{"formula": "hexagonal Ag2HfO3", "sg": "P6_322, No. 182", "xc": "HSE06", "theoretical band-gap energy [eV]": 2.75}
{"formula": "Fe5GeB2", "sg": "I4/mcm", "case": "elements: metals", "xc": "r2SCAN", "ΔE for the lowest-energy site swap of two unlike atoms [eV]": 1.85}
{"formula": "tetragonal PrRuSi", "sg": "P4/nmm, No. 129", "xc": "r2SCAN", "remark": "4f moments left out", "net spin moment [μ_B/atom]": 0.00}
{"formula": "rhombohedral Fe6GeSb3", "sg": "R3m, No. 160", "xc": "r2SCAN", "heat of formation [eV/atom]": 0.07}
{"formula": "cubic BiP7", "sg": "P2_13, No. 198", "case": "start: r²SCAN", "xc": "GW (G₀W₀@r²SCAN)", "theoretical band-gap energy [eV]": 2.36}
{"formula": "rhombohedral Ag2MnTeO6", "sg": "R3, No. 146", "xc": "r²SCAN+U+rVV10", "net spin moment [μ_B/atom]": 0.30}
{"formula": "trigonal magnesium tantalate (MgTa2O6)", "sg": "P321, No. 150", "xc": "NEVPT2", "Ni²⁺ ³A_2 → ³T_2 transition energy [eV]": 0.74, "E(³T_1(F)) of Ni²⁺ [eV]": 1.28, "energy of the ³T_1(³P) absorption band of Ni²⁺ [eV]": 2.99}
{"formula": "monoclinic Al2(NH)(NH2)N", "sg": "P2_1, No. 4", "xc": "r2SCAN", "heat of formation [eV/atom]": -0.95}
{"formula": "rhombohedral InGa3S5", "sg": "R32, No. 155", "xc": "HSE06", "theoretical minimum direct band gap [eV]": 1.96, "theoretical Eg (with SOC) [eV]": 1.79}
{"formula": "calcite-type scandium borate", "sg": "R-3c, No. 167", "case": "neutral vacancy on the scandium sublattice, at the Sc-rich extreme", "xc": "r2SCAN", "defect formation enthalpy ΔHf [eV]": 15.57}
{"formula": "orthorhombic barium hafnium sulfide (BaHfS3)", "sg": "Pnma, No. 62", "xc": "HSE06", "theoretical band-gap energy [eV]": 2.03}
{"formula": "tetragonal LiY4AlSi2", "sg": "I4/mcm, No. 140", "xc": "r2SCAN", "shear modulus G [GPa]": 37, "Young's modulus (Y) [GPa]": 93}
{"formula": "monoclinic Ca5La2Ti8O24(101) slab", "sg": "Pm, No. 6", "xc": "r2SCAN", "surface energy per unit area [J m-2]": 1.20}
{"formula": "trigonal Ge3SbTe2", "sg": "P3m1, No. 156", "xc": "r2SCAN", "theoretical band-gap energy [eV]": 0.00}
{"formula": "monoclinic Ag2CdSnSe3S", "sg": "Cm, No. 8", "xc": "r²SCAN+rVV10", "volume [Å³/atom]": 26.6}
{"formula": "monoclinic Bi12Se19", "sg": "C2/m, No. 12", "xc": "r²SCAN+rVV10", "volume [Å³/atom]": 28.9}
{"formula": "trigonal Zr3Ta6PbSnC7", "sg": "P3m1, No. 156", "xc": "r2SCAN", "heat of formation [eV/atom]": -0.70}
{"formula": "Mg12Zn2AlMoTe16", "sg": "I-42m", "xc": "r²SCAN+rVV10", "density [g/cc]": 4.13, "energy above the lowest-energy combination of other phases [meV atom⁻¹]": 115, "cohesive energy [eV/atom]": 3.12}
{"formula": "BaRh4Si3", "sg": "P4/mmm", "xc": "r2SCAN", "net spin moment [μ_B/atom]": 0.00}
{"formula": "orthorhombic calcium orthostannate (Ca2SnO4)", "sg": "Pbam, No. 55", "case": "(111) surface", "xc": "RPBE", "remark": "on (111), nearest to Ca and O", "dissociative adsorption barrier of gas-phase H2 (RPBE) [eV]": 0.21, "DFT-RPBE transition state energy for dissociative chemisorption of H2 [eV]": 0.21}
{"formula": "CuAl2-type iron digermanide", "xc": "r2SCAN", "maximum magnetic moment on an individual atom [μ_B]": 2.08, "spontaneous magnetization [T]": 0.00, "unsigned degree of spin polarisation at EF [%]": 0.00, "energy by which FM order is favored over the best competing order [meV per magnetic atom]": -69, "lab value": "ordered moment = 1.2 μB (for Fe)"}
{"formula": "cubic Sn6SiO8", "sg": "F-43m, No. 216", "xc": "r2SCAN", "volume [Å³/atom]": 18.5, "lab value": "Sn6SiO8 (P63mc): volume = 18.77 Å³/atom (diffraction)"}
{"formula": "Sr2MgCdAs2Se", "sg": "P2/m", "xc": "HSE06", "theoretical minimum direct band gap [eV]": 1.86, "theoretical Eg (with SOC) [eV]": 1.76}
{"formula": "Hf2N2Po", "sg": "P21/m", "xc": "r2SCAN", "net spin moment [μ_B/atom]": 0.00}
{"formula": "trigonal BaSnGe", "sg": "P3m1, No. 156", "xc": "r2SCAN", "remark": "without spin-orbit coupling", "theoretical band-gap energy [eV]": 0.09}
{"formula": "Lu3Co2Si3", "sg": "Cmcm", "xc": "r2SCAN", "density [g/cc]": 8.88, "energy above the lowest-energy combination of other phases [meV atom⁻¹]": -9, "cohesive energy [eV/atom]": 5.29, "electronic density of states at the Fermi level N(EF) [per eV per atom]": 0.34}
{"formula": "orthorhombic ordered Ga0.5Al0.5N", "sg": "Pna2_1, No. 33", "xc": "a search for surface states (r²SCAN)", "remark": "may differ on a face or cut of like energy", "theoretical extent of unoccupied surface states into the band gap [eV]": 0.56, "theoretical band gap narrowing due to occupied surface states [eV]": 0.34, "theoretical portion of the bandgap spanned by surface states [eV]": 0.90}
{"formula": "Bi2WO6", "sg": "P212121", "xc": "r2SCAN", "density [g/cc]": 8.76, "energy above the lowest-energy combination of other phases [meV atom⁻¹]": 57, "cohesive energy [eV/atom]": 5.07, "lab value": "Bi2WO6 (Pca21): density = 9.5 g/cm³"}
{"formula": "cubic Cs2RbLuH6", "sg": "Fm-3m, No. 225", "case": "gap: HSE06, wavelength: 589, thickness: 500", "xc": "an independent-particle absorption spectrum (r²SCAN, shifted to HSE06's gap)", "theoretical optical absorption edge minus bandgap [eV]": 0.00, "RI at 589 nm": 1.76, "optical anisotropy Δn (589 nm)": 0.000}
{"formula": "monoclinic Cu2GeO3", "sg": "Cc, No. 9", "xc": "HSE06", "volume [Å³/atom]": 12.9}
{"formula": "kappa-phase Hf9W4S", "case": "neutral vacancy on the sulfur sublattice, at the S-rich extreme", "xc": "r2SCAN", "defect formation enthalpy ΔHf [eV]": 3.95}
{"formula": "orthorhombic RbCuHfSeS2(110) slab", "sg": "Cmcm, No. 63", "xc": "r2SCAN", "surface energy per unit area [J m-2]": 0.51}